GeH2 (P43212, #96) was studied in BEEF-vdW, where its volume equals 14.8 Å^3/atom.
PdCoTi4 (P4/mmm, #123) was studied in PBEsol, where its volume equals 14.7 Å^3/atom.
Within rVV10, Al2Mg2S3Te2 (P-3m1, #164) (pressurized to 1.5 GPa) is found to have a volume of 23.7 Å^3/atom.
Within r2SCAN+rVV10, MnFr2I2Cl4 (I4/mmm, #139) ((001) biaxial strain, ε = +1%) is found to have a volume of 33.5 Å^3/atom.
Cu8Ru (I4/mmm, #139) (pressurized to 3 GPa) was studied in N12, where its volume equals 11.7 Å^3/atom.
Within MS-PBEl, Rh3RuMo2Si2 (I4mm, #107) is found to have a volume of 13.5 Å^3/atom.
ordered BBr0.5I2.5 (Pm, #6) was studied in r2SCAN+D3(BJ), where its volume equals 38.1 Å^3/atom.
Within PBEsol, Ta2SrO6 (P-31m, #162) is found to have a volume of 14.3 Å^3/atom. As measured, Ta2SrO6 (Pnma) has a volume of 13.12 Å³/atom (diffraction).
Within HSE06, CdZrZn (P4/nmm) is found to have a volume of 19.8 Å^3/atom.
zinc blende ZnTe (pressurized to 6 GPa) was studied in r²SCAN, where its volume equals 25.9 Å^3/atom. When ZnTe (F-43m) at ambient pressure is measured, the volume is 28.22 Å³/atom (diffraction).
SrBi2O6 (P-31m) was studied in HSE06, where its volume equals 15.9 Å^3/atom. Experiment gives it a volume of 15.77 Å³/atom (diffraction).
Within vdW-DF2, ordered Cd0.75Zn0.25Te (P-43m, #215) is found to have a volume of 37.6 Å^3/atom.
Within r²SCAN, ZnGaInO4 (R3m, #160) ((0001) biaxial strain, ε = +1%) is found to have a volume of 11.8 Å^3/atom.
Within r²SCAN, IrTi3 (Cmcm, #63) is found to have a volume of 15.6 Å^3/atom. Experimentally, IrTi3 (Pm-3n) has a volume of 15.71 Å³/atom (diffraction).
Mg2HgSTe2 (Imm2) was studied in r²SCAN, where its volume equals 30.5 Å^3/atom.
H (Pa-3, #205) (pressurized to 1 GPa) was studied in PET-OMAD-S+D3(BJ) (machine-learned potential), where its volume equals 7.7 Å^3/atom.